DFT results

* Ni$_{17}$Ca$_{5}$Ge$_{8}$ in Amm2: r2SCAN meta-GGA E$_{form}$ -0.42 eV atom⁻¹
* GaZn$_{26}$S$_{27}$ in F$\bar{4}$3m: GGA-PBEsol bulk modulus 76 GPa
* Ni2Si in Pnma, (210) surface: the study of adsorption in BEEF-vdW (on RPBE's structures) BEEF-vdW ensemble uncertainty in the H adsorption energy 0.09 eV, BEEF-vdW ensemble uncertainty in the S adsorption energy 0.17 eV, σ$_{BEEF}$-vdW(ΔE$_{ads}$(H) − ΔE$_{ads}$(S)) 0.18 eV
* SnCd$_{2}$Se$_{4}$ in I$\bar{4}$: r²SCAN+rVV10 ρ 5.55 g/cc, formation energy with respect to competing phases 13 meV/atom, energy of cohesion 3.01 eV atom⁻¹
* Ag3Cu3P2S8 in P1: HSE06 hybrid DFT calculated electronic band gap 2.39 eV; vs observed: Ag1.5Cu1.5PS4 (alloy, Pmn21): band gap 2.37 eV (diffuse reflectance)
* Te$_{2}$O$_{5}$ in P2$_{1}$, (100) surface: r2SCAN meta-GGA surface energy σ 0.73 J m⁻²
* Bi$_{2}$AgCa in I4/mmm: r2SCAN meta-GGA net magnetic moment μ 0.00 Bohr magnetons per atom
* KAsClF$_{3}$ in Pbca: r2SCAN meta-GGA ρ 2.97 g/cc, formation energy with respect to competing phases 6 meV/atom, energy of cohesion 3.56 eV atom⁻¹
* SnZn$_{3}$Cs$_{2}$P$_{4}$ in Ibam, (001) surface: r2SCAN meta-GGA (remark: may be polar) surface energy σ 0.81 J m⁻²
* MgZr5N6 in C2/m: r2SCAN meta-GGA meta-GGA (r2SCAN) adsorption energy for *F -2.556 eV
* BaYZn3GaO7 in P63mc: r2SCAN meta-GGA E$_{form}$ -2.41 eV atom⁻¹
* BiNaS$_{2}$ in R$\bar{3}$m: DD-RSH-CAM with spin-orbit coupling calculated excess of the smallest direct bandgap over the fundamental bandgap at the DD-RSH-CAM level 0.08 eV
* triplite-type Co$_{2}$PO$_{4}$F: r²SCAN+U bulk modulus 132 GPa
* Hf$_{3}$Si in P4$_{2}$/n, (130) surface: r²SCAN+rVV10 WF 3.78 eV
* Hg in Pm-3m, (100) surface: r2SCAN meta-GGA WF 4.13 eV; vs observed: Hg (solid, R-3m): work function 4.49 eV (83 to 234 K, photoelectric threshold)
* β-FeSe in P4/nmm: r²SCAN+rVV10 interlayer slip barrier per unit area 6.57 meV Å⁻², barrier height for layer gliding (at the higher-barrier gap where there are two) 6.57 meV Å⁻²